compound & symmetry & system & measured & functional & remark & result \\
\hline
GeGa2O4 & Ama2, no. 40 & substitutional Al impurity at the Ga site, 1-in-12 replacement & - & DFT-r2SCAN & - & computed largest gap near EF 3.917 eV; computed HOMO-LUMO gap 3.917 eV \\
SrCO3 & Ama2, no. 40 & - & - & DFT-r2SCAN & - & computed largest gap near EF 5.252 eV; computed HOMO-LUMO gap 5.252 eV \\
SrZnBiF & P4/nmm, no. 129 & substitutional Ge impurity at the Bi site, 1-in-8 replacement & - & DFT-HSE06 & - & computed largest gap near EF 0.442 eV; computed HOMO-LUMO gap 0.000 eV \\
fergusonite LaNbO4 & C2/c & Ta substituting for La, 1 in 4 & LaNbO4 (C2/c): optical gap 4.35 eV (from a fit that allows for excitons, at an unstated temperature, by diffuse reflectance, on a powder) & DFT-HSE06 & - & computed largest gap near EF 3.064 eV; computed HOMO-LUMO gap 1.012 eV; total spin moment per cell 2 μ_B; largest atomic spin magnetic moment 0.541 μ_B \\
LaScB2O6 & R-3, no. 148 & substitutional Hf impurity at the Sc site, 1-in-4 replacement & - & RS-DDH & - & computed largest gap near EF 6.413 eV; computed HOMO-LUMO gap 0.865 eV; total spin moment per cell 1 μ_B; largest atomic spin magnetic moment 0.521 μ_B \\
HfSSe & P1, no. 1 & substitutional P impurity at the Se site (site 1 of 5), 1-in-10 replacement & - & DFT-PBEsol & - & computed largest gap near EF 0.570 eV; computed HOMO-LUMO gap 0.000 eV \\
chalcopyrite ZnSnP2 & I-42d, no. 122 & - & band gap 1.45 eV (298 K) & HLE17 & - & computed largest gap near EF 1.191 eV; computed HOMO-LUMO gap 1.191 eV \\
AgTe3I & Pmna, no. 53 & substitutional Bi impurity at the Te site (3-fold site), 1-in-24 replacement & - & DFT-r2SCAN & - & computed largest gap near EF 0.850 eV; computed HOMO-LUMO gap 0.000 eV \\
Sn2TiO4 & P42/mbc, no. 135 & substitutional Te impurity at the Sn site, 1-in-8 replacement & Sn2TiO4 (P42/mbc): optical gap 1.5 eV (roughly, the onset of the photovoltage, at an unstated temperature, by surface photovoltage spectroscopy, on a powder) & DFT-HSE06 & - & computed largest gap near EF 0.835 eV; computed HOMO-LUMO gap 0.835 eV \\
CuInAl4O8 & F-43m, no. 216 & neutral vacant O site (next to 3 Al and 1 Cu), cell size N_atoms = 28 & - & DFT-HSE06 & - & computed largest gap near EF 2.332 eV; computed HOMO-LUMO gap 2.332 eV \\
CaGaAlS4 & Cmcm, no. 63 & neutral vacant S site (4-fold site), cell size N_atoms = 56 & - & B1WC & - & computed largest gap near EF 2.623 eV; computed HOMO-LUMO gap 2.623 eV \\
CsRbLi4Sb2 & Pmm2, no. 25 & neutral vacant Sb site (site 2 of 2), cell size N_atoms = 32 & - & DFT-r2SCAN & doubtful: the moment doesn't fit the electron count, so bands are partly filled on this k-mesh & computed largest gap near EF 0.416 eV; computed HOMO-LUMO gap 0.000 eV \\
Rb2KCu3As2 & R-3m & neutral K interstitial, 32-atom cell & - & DFT-HSE06 & - & computed largest gap near EF 1.514 eV; computed HOMO-LUMO gap 0.000 eV \\
Mg2Cd4S3Se3 & P2/m & Te substituting for Se (next to 2 Cd and 4 Mg), 1 in 6 & - & DFT-HSE06 & - & computed largest gap near EF 0.719 eV; computed HOMO-LUMO gap 0.719 eV \\
Sr2SnO4 & Pbam, no. 55 & neutral Sr self-interstitial, cell size N_atoms = 28 & undoped Sr2SnO4 (Cmce): optical gap 4.6 eV (roughly, at an unstated temperature, by optical absorption) & GW (G0W0 from HSE06) & doubtful & computed largest gap near EF 1.639 eV \\
Cd2Zn4SeTe5 & P3m1 & - & - & SCAN0 & - & computed largest gap near EF 2.057 eV; computed HOMO-LUMO gap 2.057 eV \\
Gd2ZnO4 & C2/m & - & - & HISS & - & computed largest gap near EF 5.304 eV; computed HOMO-LUMO gap 5.304 eV; largest atomic spin magnetic moment 6.919 μ_B \\
palmierite-type Sr3V2O8 & - & substitutional Bi impurity at the vanadium site, 1-in-4 replacement & undoped Sr3V2O8 (R-3m): band gap 3.75 eV (powder, UV-vis diffuse reflectance) & DFT-PBEsol & - & computed largest gap near EF 1.917 eV; computed HOMO-LUMO gap 1.917 eV \\
In4Ga2P3As3 & Pm & neutral In-on-Ga antisite (next to 1 As and 3 P), 24-atom cell & - & DFT-HSE06 & - & computed largest gap near EF 0.988 eV; computed HOMO-LUMO gap 0.988 eV \\
In4AlP4As & I-4m2, no. 119 & substitutional Zn impurity at the In site (next to 4 P), x_Zn = 5% & - & DFT-HSE06 & - & computed largest gap near EF 1.484 eV; computed HOMO-LUMO gap 0.000 eV \\
CaPdF4 & I4/mcm, no. 140 & substitutional Sr impurity at the Ca site, 1-in-4 replacement & - & evGW@r²SCAN & doubtful & computed largest gap near EF 6.265 eV \\
wurtzite ZnSe & P63mc & Sn substituting for Zn, 1 in 18 & undoped ZnSe (wurtzite, P63mc): band gap 2.8 eV (0 K, direct) & RS-DDH & - & computed largest gap near EF 1.374 eV; computed HOMO-LUMO gap 1.374 eV \\
stibnite (Sb2S3) & - & substitutional Zr impurity at the Sb site (3-fold site), 1-in-16 replacement & undoped Sb2S3 (stibnite, Pnma): band gap 1.72 eV & HSE06+D3(BJ) & - & computed largest gap near EF 1.434 eV; computed HOMO-LUMO gap 0.000 eV \\
HfZrPtS6 & P3m1 & As substituting for S (site 5 of 6), 1 in 24 & - & HSE06+D3(BJ) & - & computed largest gap near EF 0.487 eV; computed HOMO-LUMO gap 0.487 eV; total spin moment per cell 1 μ_B; largest atomic spin magnetic moment 0.226 μ_B \\
SrHgAs2O7 & P-1, no. 2 & - & - & DFT-HSE06 & - & computed largest gap near EF 3.212 eV; computed HOMO-LUMO gap 3.212 eV \\
CaMnF5 & C2/c, no. 15 & substitutional Sn impurity at the Mn site, 1-in-4 replacement & - & DFT-HSE06 & not the ground state; doubtful & computed largest gap near EF 2.205 eV \\
pyrite-type SiN2 & - & substitutional Bi impurity at the Si site, 1-in-16 replacement & - & DD-r²SCANH & - & computed largest gap near EF 2.262 eV; computed HOMO-LUMO gap 1.472 eV; total spin moment per cell 1 μ_B; largest atomic spin magnetic moment 0.158 μ_B \\
CrPO5 & Cc, no. 9 & - & - & DD-r²SCANH & - & computed largest gap near EF 3.591 eV; computed HOMO-LUMO gap 3.591 eV; largest atomic spin magnetic moment 1.029 μ_B \\
Pb7S5SeTe & Cm, no. 8 & neutral Se-on-S antisite (site 3 of 5), cell size N_atoms = 42 & - & DFT (LDA) & - & computed largest gap near EF 0.377 eV; computed HOMO-LUMO gap 0.377 eV \\
NaCuZrS3 & Cmcm & Co substituting for Cu, 1 in 6 & undoped NaCuZrS3 (Cmcm): band gap 1.4 eV (powder, diffuse reflectance) & DFT-HSE06 & - & computed largest gap near EF 1.320 eV; computed HOMO-LUMO gap 1.320 eV; total spin moment per cell 2 μ_B; largest atomic spin magnetic moment 1.924 μ_B \\
Mg2Zn2SeTe3 & Pm, no. 6 & - & - & HLE16 & - & computed largest gap near EF 1.894 eV; computed HOMO-LUMO gap 1.894 eV \\
La2CrO6 & C2/c, no. 15 & substitutional Cl impurity at the O site (site 3 of 3), 1-in-24 replacement & undoped La2CrO6 (C2/c): band gap 2.39 eV (powder, diffuse reflectance absorption edge) & SCAN+rVV10 & doubtful & computed largest gap near EF 1.706 eV \\